DFT results

perovskite potassium magnesium fluoride (space group Pm-3m)
functional: revTPSS
energy of formation: -3.26 eV/atom

SeCl4 (space group C2/c)
functional: MS2
energy of formation: -0.39 eV/atom
observed: formation enthalpy -0.4 eV/atom (298 K)

Ruddlesden-Popper strontium orthotitanate (space group I4/mmm)
functional: BEEF-vdW, with its ensemble's spread
energy of formation: -3.11 eV/atom
observed: formation enthalpy -2288 kJ/mol (298 K, Kubaschewski's thermochemical tables)

BaY2ZnO5 (space group Pnma)
functional: LDA
energy of formation: -3.25 eV/atom